Computed values

SrCrCoPdP₃ [Pnma, No. 62] was studied in DFT-r2SCAN, where its volumetric mass density equals 5.50 g/cm3, its energy above the convex hull of competing phases equals 187 meV/atom, its cohesive energy equals 4.08 eV/atom and its D(E_F) equals 0.27 per eV per atom. A (110) slab of Zr₃V₃C [Fd-3m, No. 227] was studied in DFT-PBEsol, where its surface energy equals 2.27 J/m². Experiment gives MoO3 (Pnma) a band gap of 3.0 eV (orthorhombic layered). Within DFT-HSE06, alpha-MoO3 [Pnma] is found to have a theoretical band gap of 3.28 eV. Pr₄Co₃O₁₀ [P2₁/c, No. 14] was studied in r2SCAN+U, where its E_f equals -2.67 eV/atom. Within r2SCAN+rVV10, Be₃Sb₂P₄ [P2₁, No. 4] is found to have a volumetric mass density of 3.80 g/cm3, an energy above the convex hull of competing phases of 105 meV/atom and a cohesive energy of 3.68 eV/atom. Within DFT-r2SCAN, Fe₄Ga₂O₉ [C2/m, No. 12] is found to have a V/N of 10.9 A^3/atom. Within DFT-r2SCAN, Mn2FeGa [I4/mmm] is found to have a V/N of 13.2 A^3/atom. V₃BC₂ [C2, No. 5] was studied in DFT-r2SCAN, where its E_f equals -0.68 eV/atom. Within r2SCAN+U, BaMnTaO₅ [P-1, No. 2] is found to have a V/N of 12.6 A^3/atom. Within DFT-r2SCAN, InMoO₃ [P-1, No. 2] is found to have a theoretical band gap of 0.57 eV. Within DFT-r2SCAN, Ta₃Os₂C₃ [I4/mmm, No. 139] is found to have a magnetic moment per atom of 0.00 μ_B/atom. As measured, Na3FeF6 (P21) has a volume of 12.60 Å³/atom (diffraction). Within DFT-r2SCAN, Na3FeF6 [P21/c] is found to have a V/N of 12.3 A^3/atom. Within r2SCAN+rVV10, BiRhRuO₆ [P4mm, No. 99] is found to have a V/N of 12.7 A^3/atom. Within DFT-r2SCAN, Sc₃MgSi [Amm2, No. 38] is found to have a V/N of 21.9 A^3/atom. Sr₂CrRuO₆ [P4/mcc, No. 124] was studied in r2SCAN+U, where its highest magnetic moment on any atom equals 2.25 μ_B, its saturation magnetization equals 0.00 T and its energy of the lowest non-ferromagnetic order relative to the ferromagnetic state equals -213 meV per magnetic atom. Within r2SCAN+rVV10, Rb10MnGa9O20(OH)4 [P1] is found to have a magnetic moment per atom of 0.00 μ_B/atom. LaNdMn2As2Te2 [P21/m] was studied in derived from the RPA on the spins' coupling (on r2SCAN+U's orbitals), where its energy gain of the best antiparallel spin arrangement over parallel alignment in the random phase approximation equals 266 meV per magnetic atom. KTiTe₂ [P2/c, No. 13] was studied in DFT-r2SCAN, where its volumetric mass density equals 4.68 g/cm3 and its cohesive energy equals 3.55 eV/atom. Within DFT-r2SCAN, TcMn₂Os [P4/mmm, No. 123] is found to have a V/N of 13.6 A^3/atom. CsMoO₃F [P4bm, No. 100] was studied in r2SCAN+rVV10, where its E_f equals -2.50 eV/atom. FeIn₂SiSe₆ [P2₁2₁2, No. 18] was studied in r2SCAN+rVV10, where its volumetric mass density equals 4.94 g/cm3, its energy above the convex hull of competing phases equals 27 meV/atom and its cohesive energy equals 3.67 eV/atom. Within DFT-r2SCAN, Gd2Mg2O5 [Pnma] is found to have a magnetic moment per atom of 0.00 μ_B/atom. MgNi2Bi [P-4] was studied in r2SCAN+rVV10, where its E_f equals 0.00 eV/atom. Within G0W0@r2SCAN, ZnGe₂(NH₃)₂(CH₃)₂S₄ [I2₁2₁2₁, No. 24] (start: r²SCAN) is found to have a minimum direct G0W0 band gap (r2SCAN starting point) of 5.52 eV and a smallest vertical gap minus band gap by single-shot GW on r2SCAN orbitals of 0.00 eV.